Computed values

| crystal | space group | case | method | mean atomic volume [Å3/atom] | observed |
|---|---|---|---|---|---|
| V$_{2}$MnFe | P4/mmm | - | GGA-PBEsol | 11.4 | - |
| Ge5Si3 | Cm | - | DFT-LDA | 21.4 | - |
| β-K2SO4-type Ba$_{2}$SiO$_{4}$ | - | ε$_{biax}$ = -0.75% in the (010) plane | PET-OMAD-S (machine-learned potential) | 15.6 | unstrained Ba2SiO4 (Pnma): volume 15.84 Å³/atom (diffraction) |
| BaNiS$_{2}$ | P4/nmm | uniaxial strain ∥ [110]: -1% | PET-MAD-S 1.6 (machine-learned potential) | 21.5 | unstrained BaNiS2 (P4/nmm): volume 21.82 Å³/atom (diffraction) |